Computed values

Task: estimate the MACE-MPA-0 (machine-learned potential) result for LaSi2TaO8 (I-4).
Answer: elastic constant C44 12.54 GPa and Poisson's ratio (Hill average) 0.393

Q: What does SevenNet-0 (machine-learned potential) give for CdI2-type ZrSe2 (remark: doubtful: it includes the strain energy of another functional's geometry)?
A: The formation energy is -1.32 eV/atom.

Measurements on SrS (Fm-3m) find a volume of 27.26 Å³/atom (diffraction).
Q: What does DFT-PBE give for NaCl-type SrS?
A: The volume is 27.8 Å³/atom.

Q: What does DFT-r2SCAN give for TiNbGe4 (F222, no. 22)?
A: The formation energy is -0.36 eV/atom.

Q: What does DFT-PBE give for a free-standing 2D crystal of GeBi2SeTe3 (remark: doubtful)?
A: The ionization potential is 4.47 eV.

Q: What does DFT-PBEsol give for ordered Sn0.75Si0.25O2 (Immm, no. 71) (+0.75% biaxial strain in the (001) plane)?
A: The hole mass (harmonic mean over directions) is 1.387 m_e, the energy relative to the unstrained cell is 1.742 meV/atom and the mean in-plane stress, positive in tension is 3.706 GPa.

Task: estimate the MACE-MPA-0 (machine-learned potential) result for ordered Sc0.25In0.5Al0.25N (C2/m, no. 12) (remark: without LO-TO splitting).
Answer: highest zone-center phonon 565 cm-1

Q: What does DFT-PBE give for AuIn (Cm, no. 8)?
A: The density of states within about 0.2 eV of the Fermi level is 0.366 states/eV per atom.